First-principles data

Tb4IrAg in F-43m | r²SCAN (remark: 4f moments left out) | net magnetic moment μ: 0.00 μB/atom
ordered MgTe₀.₅Se₀.₅ in P4̄m2, #115 | r2SCAN+rVV10 | E_f: -1.22 eV atom⁻¹
Ho₂Pt in Pnma, #62 | isotropic Eliashberg theory in r2SCAN | T_c (isotropic Migdal–Eliashberg): 0.5 K
Fe2Co3Al in P-3m1, (10-13) surface | r²SCAN | γ_surf: 2.76 J/m^2
YTa₂N₄ in Pnma, #62, (100) surface | r²SCAN | work function φ: 2.71 eV
bismuth indate (BiInO₃) in Pna2₁, #33, (110) surface | r²SCAN | ionisation energy: 5.64 eV
SrSn₃O₂F₁₀ in C2/m, #12 | r²SCAN | modulus of rigidity: 29 GPa | Young's modulus (Y): 74 GPa
SbTe₂ in P3̄m1, #164 | vdW-DF-cx | crystallographic density D_x: 6.72 g/cm^3 | decomposition energy ΔE_d (compound minus competing phases): 53 meV/atom | D(E_F): 0.65 per eV per atom
Nd2Co3Al9 in Cmcm | GGA-PBEsol (remark: 4f levels left out) | calculated band gap: 0.00 eV
Y₄ZnSi₃ in Pmm2, #25 | r²SCAN | E_f: -0.78 eV atom⁻¹
tetraindium tritelluride (In₄Te₃) in Pnnm, #58 | r²SCAN | K_0: 25 GPa
K5Li3Ti8O8(AsO4)8 in P1, (110) surface | r²SCAN | γ_surf: 0.68 J/m^2
Pd₃Te in I4̄, #82 | r²SCAN | E_f: -0.24 eV atom⁻¹
Ba3MgSb2O9 in P63/mmc | r2SCANh, of the electrons alone, at long wavelengths | linear birefringence: 0.027 | real part of the refractive index: 1.887
argentous fluoride (AgF) in Pm3̄m, #221 | PBE0 | calculated smallest direct gap: 3.05 eV | calculated E_g (with SOC): 1.95 eV | crystallographic density D_x: 7.72 g/cm^3 | decomposition energy ΔE_d (compound minus competing phases): 46 meV/atom [lab value: AgF (Fm-3m): smallest direct gap 4.63 eV (single crystal, direct transition at zone centre), band gap 2.8 eV (4.8 K), density 7.076 g/cm³ (293 K)]
GdCdSn in P6₃/mmc, #194, (101̄3) surface | r²SCAN | γ_surf: 0.97 J/m^2